Simulation summary

Task: estimate the HSE06 result for a substitutional Bi impurity at the Pb site in monoclinic lead titanium oxide (PbTiO$_{3}$) [No. 11] (substituted fraction x = 1/6).
Answer: calculated widest gap near the Fermi level 2.319 eV, calculated gap between filled and empty levels 1.302 eV, net spin moment of the cell 1 μB and largest spin moment on one atom 0.177 μB

Q: What does TASK give for monoclinic ordered In$_{0.5}$Al$_{0.5}$I$_{2}$ [No. 11]?
A: The calculated widest gap near the Fermi level is 4.158 eV and the calculated gap between filled and empty levels is 4.158 eV.

Task: estimate the r2SCAN+rVV10 result for ramsdellite TiO$_{2}$ [No. 62].
Answer: calculated widest gap near the Fermi level 2.926 eV and calculated gap between filled and empty levels 2.926 eV
As measured, TiO2 (anatase, I41/amd) has a band gap of 3.2 eV.

Q: What does rVV10 give for a substitutional Ir impurity at the Sb site (3-fold site) in stibnite (Sb$_{2}$S$_{3}$) (substituted fraction x = 1/24)?
A: The calculated widest gap near the Fermi level is 0.849 eV and the calculated gap between filled and empty levels is 0.849 eV.
As measured, undoped Sb2S3 (orthorhombic, Pnma) has a band gap of 1.72 eV (298 K, direct).

Task: estimate the PBE0-1/3 result for a neutral O vacancy (site 3 of 5) in tetragonal ordered Hf$_{0.5}$Zr$_{0.5}$O$_{2}$ [No. 109] (48-atom host supercell).
Answer: calculated widest gap near the Fermi level 3.590 eV and calculated gap between filled and empty levels 3.417 eV

Task: estimate the HSE06 result for C substituting for N (next to 2 Mg and 2 Ta) in MgTa2N4 [Cmcm] (1 in 24).
Answer: calculated widest gap near the Fermi level 1.127 eV, calculated gap between filled and empty levels 1.127 eV, net spin moment of the cell 1 μB and largest spin moment on one atom 0.466 μB

Q: What does PBEsol+D3 give for a neutral Li-on-Cd antisite in hexagonal LiCdBO$_{3}$ (36-atom host supercell)?
A: The calculated widest gap near the Fermi level is 2.405 eV and the calculated gap between filled and empty levels is 0.000 eV.

Task: estimate the r2SCANh result for tetragonal As1 Cu1 Li2 S4 [No. 121].
Answer: calculated widest gap near the Fermi level 1.917 eV and calculated gap between filled and empty levels 1.917 eV